Calculated properties

BEEF-vdW gives Ga5Sb3Se3 (Pmm2, no. 25) a volume of 30 Å³/atom.
PET-OMat-S (machine-learned potential) gives Ca2MoO6Ru (C2/m, no. 12) (remark: doubtful: it relaxed to a cell whose proportions differ from the given one's by over 8%) a volume of 12 Å³/atom.
PBEsol gives B4Fe4PdPt (P4/m, no. 83) (antiferromagnetic order between adjacent (001) planes) a volume of 9 Å³/atom.
PBEsol gives NiAs-type SV a volume of 13 Å³/atom. Measurements on SV (P63/mmc) find a volume of 14.21 Å³/atom (diffraction).
PET-OMat-S (machine-learned potential) predicts that Ag2MnSn (Fm-3m, no. 225) has a volume of 19 Å³/atom.
PET-MAD-S 1.6+D3(BJ) (machine-learned potential) predicts that C4H5IN2O (P-1, no. 2) has a volume of 12 Å³/atom. Measurements on it find a volume of 12.42 Å³/atom (296 K, diffraction).
PBEsol gives GeSe3Tl2 (P-1, no. 2) ((001) in-plane biaxial strain of -1.5%) a volume of 28 Å³/atom.
HSE06 gives BeP2 (P2_1/c, no. 14) a volume of 16 Å³/atom.
PBEsol predicts that CaSi4U (Pmma, no. 51) (remark: not the ground state) has a volume of 18 Å³/atom.
HSE06 gives AuCuIn2Ni2 (P-6m2, no. 187) a volume of 16 Å³/atom.
PET-OMAD-S (machine-learned potential) predicts that Ge3Ni2RhSc3 (Amm2, no. 38) has a volume of 15 Å³/atom.
PET-OMat-S (machine-learned potential) predicts that Fe2Ru9Ag (P4/mmm) has a volume of 14 Å³/atom.